DFT results

monoclinic ScPdAs (space group P2_1/m) by r2SCAN => plasma frequency 1.00 eV, rms Fermi velocity 2.39 ×10⁵ m/s, resistivity times mean free path 133 ×10⁻¹⁶ Ω m², lowest plasma frequency 0.76 eV, highest plasma frequency 1.13 eV, resistivity times mean free path along best axis 98.3 ×10⁻¹⁶ Ω m²
tetragonal TaPdPtCu (space group I-4m2) by r2SCAN => unscreened plasma energy of free electrons 2.52 eV, least unscreened plasma energy over polarisations 2.03 eV, lowest plasmon 13.89 eV, sunlight absorbed by an opaque piece 47 %, daylight through a 10 nm film 18 %, width of hyperbolic range 0.00 eV
NiVTe (space group P-3m1) by r2SCAN => mean spins with what they induce (V) 1.46 μB
cubic CuNi2Se4 (space group Fd-3m) by r2SCAN => field gradient's asymmetry (Se) 0.00
rhombohedral Li2Tl2MgF6 (space group R-3m) by r2SCAN => volume 14.3 Å³ per atom
orthorhombic Y2CoPt (space group Amm2) by r2SCAN => energy of formation -0.67 eV per atom
orthorhombic Sr4IrSn8 (space group Pmm2), 119Sn Mössbauer effect by r2SCAN => mean isomer shift against CaSnO3 or SnO2 2.27 mm/s
WMnAl2 (space group P4mm) by r2SCAN => nearest neighbours (Mn–Al) 2.51 Å, nearest neighbours (W–Mn) 2.57 Å, nearest neighbours (W–Al) 2.67 Å
La2Pt2Sb (space group P4/mbm) by r2SCAN (remark: metallic, and in good metals electrons carry most of the heat) => bulk over shear modulus 3.44, longitudinal sound speed 3.47 km/s, transverse sound speed 1.59 km/s, mean sound speed 1.79 km/s, Debye temperature 183 K, minimum lattice thermal conductivity 0.43 W/(m K)
triclinic C14H18N12O8Zn (space group P-1) by r2SCAN+rVV10 => mean electron mass 11.00 electron masses
tetragonal BeZnGe2As4 (space group I-4) by r2SCAN => electrons per atom (filled shells, Zn 3d) 10, band centre from the valence band top (filled shells, Zn 3d) -7.02 eV, electrons per atom (filled shells, Ge 4s) 1.3, band centre from the valence band top (filled shells, Ge 4s) -9.46 eV, electrons per atom (filled shells, Ge 4p) 2.4, electrons per atom (filled shells, As 4s) 1.5
Rb2C3O3N3H (space group Cmcm) by HSE06 => theoretical least direct gap 6.03 eV, theoretical band gap with spin-orbit coupling 6.02 eV [expt.: optical gap 4.96 eV (UV absorption cut-off edge)]
orthorhombic Nb2PdSn (space group Immm) by r2SCAN => elastic constant (C11) 199 GPa, elastic constant (C12) 190 GPa, elastic constant (C13) 135 GPa, elastic constant (C22) 221 GPa, elastic constant (C23) 113 GPa, elastic constant (C33) 269 GPa
trigonal Ba3In2Ga2Ge4 (space group P-3m1) by r2SCAN => volume 28.2 Å³ per atom
monoclinic K2SrUSe4 (space group P2/m) by r2SCAN+rVV10 => mean electron mass 3.00 electron masses
trigonal Ag2NiO3 (space group P-3m1) by r2SCAN+U => wavelength (dip in reflectance) 460 nm, reflectance (dip in reflectance) 6 %
tetragonal La6YMg (space group P4/mmm) by r2SCAN => plasma frequency 2.20 eV, rms Fermi velocity 2.40 ×10⁵ m/s, resistivity times mean free path 27.2 ×10⁻¹⁶ Ω m², lowest plasma frequency 2.19 eV, highest plasma frequency 2.22 eV, resistivity times mean free path along best axis 26.6 ×10⁻¹⁶ Ω m²
Sc6Ge2SiS3 (space group C2/m) by r2SCAN => resistivity times mean free path along worst axis 46.5 ×10⁻¹⁶ Ω m²
Rb3PbMg2Cl9 (space group P-3m1) by r2SCAN shifted to the HSE06 gap with spin–orbit coupling => refractive index at 589 nm (across c) 1.78, refractive index at 589 nm (along c) 1.80
tetragonal CaHf2Pd3 (space group P4/mmm) by r2SCAN => permittivity at 633 nm (ε1) -3.1, permittivity at 633 nm (ε2) 11
tetragonal CrNiIr2 (space group I4/mmm) by r2SCAN => reflectance (450 nm) 67 %, reflectance (550 nm) 63 %, reflectance (633 nm) 63 %, reflectance (650 nm) 63 %
monoclinic Ag3MgCl8 (space group C2/m) by r2SCAN+rVV10 => electrons per atom (filled shells, Ag 4d) 9.5, band centre from the Fermi level (filled shells, Ag 4d) -3.55 eV, electrons per atom (filled shells, Cl 3p) 5.5, band centre from the Fermi level (filled shells, Cl 3p) -2.76 eV
cubic NiRuCuSi (space group F-43m) by r2SCAN => interband ε2 (3 eV) 13, interband ε2 (5 eV) 6.5
Cs3RbZn2Sn2 (space group Pm) by r2SCAN => theoretical least direct gap with spin-orbit coupling 0.77 eV
trigonal Cs2LiIrCl6 (space group P-3m1) by r2SCAN+rVV10 => field gradient Vzz (Cs) 4.60 ×10²¹ V/m², field gradient's asymmetry (Cs) 0.00, quadrupole coupling size (Cs) 0.381 MHz, highest NQR line (Cs) 0.082 MHz, field gradient Vzz (Li) 0.022 ×10²¹ V/m², field gradient's asymmetry (Li) 0.00
tetragonal Y5SiSe4 (space group I4/m) by r2SCAN => electrons per atom (filled shells, Y 4d) 2.1, electrons per atom (filled shells, Si 3p) 3.2, band centre from the Fermi level (filled shells, Si 3p) -2.27 eV, electrons per atom (filled shells, Se 4p) 4.6, band centre from the Fermi level (filled shells, Se 4p) -5.03 eV
tetragonal Ra4AmO5 (space group I4) by r2SCAN => electrons per atom (filled shells, Am 6d) 1.1, band centre from the Fermi level (filled shells, Am 6d) -4.05 eV, electrons per atom (filled shells, Am 5f) 6.7, band centre from the Fermi level (filled shells, Am 5f) -0.30 eV, electrons per atom (filled shells, O 2p) 5.1, band centre from the Fermi level (filled shells, O 2p) -3.85 eV
Ti6ZnAl5 (space group Cmmm) by r2SCAN (remark: metallic, and in good metals electrons carry most of the heat) => bulk over shear modulus 1.57, longitudinal sound speed 7.08 km/s, transverse sound speed 4.15 km/s, mean sound speed 4.61 km/s, Debye temperature 544 K, minimum lattice thermal conductivity 1.3 W/(m K)
orthorhombic Zr2Ni2In (space group Cmmm) by r2SCAN => absorption of a small sphere in water (400 to 700 nm) 13 μm²/μm³, absorption of a small sphere in water (700 to 1350 nm) 5.6 μm²/μm³
monoclinic ZnGeF4 (space group C2/c) by r2SCAN+rVV10 => electrons per atom (filled shells, Zn 3d) 9.9, band centre from the valence band top (filled shells, Zn 3d) -5.16 eV, electrons per atom (filled shells, Ge 4s) 1.7, band centre from the valence band top (filled shells, Ge 4s) -4.55 eV, electrons per atom (filled shells, Ge 4p) 0.9, band centre from the valence band top (filled shells, Ge 4p) -4.50 eV
BaCu2Se2 (space group Fddd) by r2SCAN => mean Bader charge (Ba) 1.42 e, mean Bader charge (Cu) 0.32 e, mean Bader charge (Se) -1.04 e
tetragonal ordered Sn0.8Ge0.2Se (space group I4) by r2SCAN with spin–orbit coupling => valence spin splitting 140 meV, conduction spin splitting 200 meV